{"formula": "Sc2SbAsO6", "sg": "R3m, rhombohedral", "case": "(10-10) in-plane biaxial strain of -1.6%", "xc": "hybrid DFT (HSE06)", "volume [Å³/atom]": 14.4}
{"formula": "MgZnTe2", "sg": "I-42d, tetragonal", "case": "(110) in-plane biaxial strain of -0.5%", "xc": "DFT-PBEsol", "remark": "without LO-TO splitting", "highest zone-center phonon [cm-1]": 256}
{"formula": "BaAg2S2", "sg": "I41/amd, tetragonal", "xc": "DFT-PBEsol", "remark": "without LO-TO splitting", "highest zone-center phonon [cm-1]": 343}
{"formula": "NiCuAl2", "sg": "P4/mmm, tetragonal", "xc": "DFT-PBEsol", "theoretical band gap [eV]": 0.00}
{"formula": "WTiSiGe3", "sg": "C2", "xc": "r2SCAN+SOC", "volume [Å³/atom]": 15.1}
{"formula": "HgBiOS", "sg": "C2, monoclinic", "xc": "DFT (r2SCAN)", "theoretical smallest direct gap [eV]": 2.128}
{"formula": "TiWV2Ge2", "sg": "P4mm", "xc": "DFT-PBEsol", "formation energy [eV/atom]": -0.36}
{"formula": "CaMg2S3", "sg": "P-3m1", "xc": "PET-MAD-S 1.6 (machine-learned potential)", "bulk modulus [GPa]": 73}
{"formula": "anatase-type TaNO", "case": "(001) in-plane biaxial strain of +1.5%", "xc": "DFT (r2SCAN)", "energy relative to the unstrained cell [meV/atom]": 7.073, "mean in-plane stress, positive in tension [GPa]": 5.789}
{"formula": "zinc-blende BP", "measured": "volume 11.68 Å³/atom (diffraction)", "xc": "r2SCANh", "volume [Å³/atom]": 11.6}
{"formula": "Au8Mn3Cu", "sg": "C2/m, monoclinic", "xc": "hybrid DFT (HSE06)", "formation energy [eV/atom]": -0.25}
{"formula": "MgScHf2N", "sg": "P4/mmm", "xc": "PET-MAD-S 1.6 (machine-learned potential)", "remark": "without LO-TO splitting", "highest zone-center phonon [cm-1]": 530}